DFT results

tetragonal Ta4FeCo (I422); GGA-PBEsol; a 6.027 Å; c-axis lattice parameter 4.998 Å; ρ_calc 15.34 g cm⁻³; mean distance to the closest neighbouring atom 2.553 Å
orthorhombic MoNi5 (Cmmm); SevenNet-0 (machine-learned potential); softest optical mode frequency at q = 0 (negative if unstable) 164.7 cm^-1
Heusler Co2MnGa (Fm-3m), -0.8% uniaxial strain along [110]; GGA-PBEsol; V/N 11 Å3/atom
Li3TaSe4 (P-43m), on the lattice of Li3TaS4; HSE; theoretical minimum direct energy gap 3.806 eV
InGaN2 (P-4m2), +2% biaxial strain in the (100) plane, other dimensions held; TASK; theoretical bandgap energy 0.9 eV; vs observed: In0.5Ga0.5N (alloy, wurtzite, P63mc): band gap = 1.75 eV (film, 295 K, optical absorption)
tetragonal silver aluminum disulfide (P-4m2); MACE-MPA-0+D3(BJ) (machine-learned potential); formation energy from the elements -0.8 eV atom⁻¹
K2FeGeTe4 (I-42m); DFT-LDA; formation energy from the elements -0.4 eV atom⁻¹
In2GaAl2P5 (I-4m2), +2.25% shear strain between [110] and [001]; r²SCAN; mean distance to the closest neighbouring atom 2.406 Å; shortest Ga–neighbor distance in the first coordination shell 2.377 Å; maximum first-shell bond length around gallium 2.394 Å
orthorhombic BiNO2F6 (Cmmm), external pressure of 3 GPa; r2SCAN-L; theoretical bandgap energy 3.2 eV
cubic TiIrCoAl (F-43m), external pressure of 12 GPa; r2SCAN+rVV10; V/N 13 Å3/atom
trigonal Sn2PtS3Se3 (P3m1); rVV10; V/N 24 Å3/atom
rhombohedral MgCdZnSe3 (R3m); GGA-PBEsol (remark: without LO-TO splitting); highest phonon wavenumber at q = 0 (without LO–TO splitting) 293 cm^-1